Calculated properties

PBEsol run on MgCd₃SeTe₃ (R3m, no. 160) finished: elastic constant C13 = 29.11 GPa, elastic constant C33 = 67.55 GPa, elastic constant C44 = 12.03 GPa, Poisson's ratio (Hill average) = 0.352, longitudinal speed of sound in a polycrystal = 3.375 km/s, transverse speed of sound in a polycrystal = 1.613 km/s
MGGAC run on CuGePS (R3m, no. 160), +3.38% shear strain between [1-100] and [11-20] (remark: doubtful: the gap is so narrow that the bands may be crossed or inverted) finished: calculated smallest direct gap = 0.547 eV
PBEsol run on Ti₂BaAs₂O (P4/mmm, no. 123) finished: lattice constant a = 4.002 Å, lattice constant c = 7.219 Å, density = 5.730 g/cm³, mean distance to the nearest neighbour = 2.453 Å, mean distance from Ti to its 2 nearest neighbours = 2.001 Å; vs experiment: a = 4.046, c = 7.272 Å (powder)
PET-OMat-S (machine-learned potential) run on Zr₃C₂As (P6₃/mmc, no. 194) finished: shear modulus (Hill average) = 109.9 GPa, Young's modulus (Hill average) = 272.1 GPa, elastic constant C11 = 297.5 GPa, elastic constant C12 = 93.69 GPa, elastic constant C13 = 120.3 GPa, elastic constant C33 = 299.5 GPa
r2SCAN run on PtRh₂Hf (P4/mmm, no. 123), on the lattice of HfRh2Ni (remark: without LO-TO splitting) finished: highest zone-center phonon frequency = 244 cm-1
PBEsol run on zinc blende SiGe (F-43m, no. 216) finished: volume = 21.2 Å³/atom
SevenNet-l3i5 (machine-learned potential) run on TiVCN (R-3m, no. 166) finished: volume = 9.3 Å³/atom
PBEsol run on NiRhCu8 (P2/m) finished: density of states within about 0.4 eV of the Fermi level = 0.569 states/eV per atom, shear modulus (Hill average) = 68.57 GPa, Young's modulus (Hill average) = 183.2 GPa, highest zone-centre vibration of the computed cell = 273.0 cm⁻¹, energy of mixing from NiCu4 and RhCu4 in the R-3m structure = -6.322 meV/atom, Poisson's ratio (Hill average) = 0.336
PBEsol run on Zr2In2N (R-3m) finished: formation energy = -0.95 eV/atom
PBEsol run on RhAu (P-6m2, no. 187) finished: net magnetic moment = 0.26 μB/atom
WC run on InAgFr₂Cl₆ (Fm-3m, no. 225) finished: mean electron effective mass = 0.26 m_e
r2SCAN+D3(BJ) run on GaTlO₂Cl₂ (C2/c, no. 15) finished: formation energy = -1.31 eV/atom
r2SCAN run on ScRh3B2 (P6/mmm) finished: volume = 12.6 Å³/atom
PBEsol run on Pb₃SrS₄ (Cmmm, no. 65) finished: volume = 26.0 Å³/atom
PET-MAD-S 1.6 (machine-learned potential) run on RuSc₄ (I4/m, no. 87) finished: lowest optical phonon at the zone centre (negative if imaginary) = 102.0 cm⁻¹
EAM (force field) run on Ag₃AuNi₂ (P4/mmm, no. 123) finished: shear modulus (Hill average) = 38.74 GPa, Young's modulus (Hill average) = 106.0 GPa, elastic constant C11 = 201.3 GPa, elastic constant C12 = 88.95 GPa, elastic constant C13 = 120.5 GPa, elastic constant C33 = 151.6 GPa
mBEEF run on Sn₂GeSi (Pmm2, no. 25), at 0.5 GPa finished: volume = 27.5 Å³/atom
HSE06 run on CuLaS₂ (Pmma, no. 51) finished: calculated band gap = 1.01 eV
r2SCAN+SOC run on SnCuY₃S₇ (P6₃, no. 173) (remark: doubtful: it includes the strain energy of another functional's geometry) finished: formation energy = -1.69 eV/atom
PBEsol run on Ru₂TiGe (P4/mmm, no. 123) finished: lowest optical phonon at the zone centre (negative if imaginary) = 162.7 cm⁻¹, mean linear thermal expansion coefficient at 300 K = 7.568 10⁻⁶/K, mean Grüneisen parameter at 300 K = 2.016
r2SCAN run on Pd₂VHfSi₄ (P4/mmm, no. 123) finished: density of states within about 0.2 eV of the Fermi level = 0.494 states/eV per atom
DD-RSH-CAM run on Y2H2O2SeS (Pm) finished: calculated smallest direct gap = 4.686 eV
optB86b-vdW run on Ag₄PdCa (F-43m, no. 216) finished: density of states within about 0.2 eV of the Fermi level = 0.267 states/eV per atom
AM05 run on SrRhGa (P4/nmm), -1.5% biaxial strain in the (001) plane finished: calculated band gap = 0.00 eV
PBEsol run on Bi₃K₃Te₂SSe₃ (Cm, no. 8) finished: volume = 31.3 Å³/atom
PBEsol run on Cu₂NiSc₃ (Cmmm, no. 65) finished: lowest optical phonon at the zone centre (negative if imaginary) = 47.15 cm⁻¹
OFR2 run on Ti₂SiGe (Cmmm, no. 65) finished: density of states within about 0.2 eV of the Fermi level = 0.589 states/eV per atom
PET-OMat-S (machine-learned potential) run on CdZnGe₂Bi₄ (I-4, no. 82) finished: shear modulus (Hill average) = 11.72 GPa, Young's modulus (Hill average) = 31.60 GPa, elastic constant C11 = 43.38 GPa, elastic constant C12 = 30.85 GPa, elastic constant C13 = 29.30 GPa, elastic constant C33 = 45.29 GPa
PBEsol run on PtRu₂ (I4/mmm, no. 139) finished: phonon-limited resistivity at 300 K = 7.7 μΩ cm
HSE06 run on Au₃Nb (P4/nmm, no. 129) finished: formation energy = -0.02 eV/atom
r2SCAN run on Bi₂Zn₂Sr (P-3m1, no. 164) finished: lowest optical phonon at the zone centre (negative if imaginary) = 29.80 cm⁻¹
GFN1-xTB (tight binding) run on InPd₇ (I4/mmm, no. 139), +2% uniaxial strain along [100] (remark: without LO-TO splitting) finished: highest zone-center phonon frequency = 186 cm-1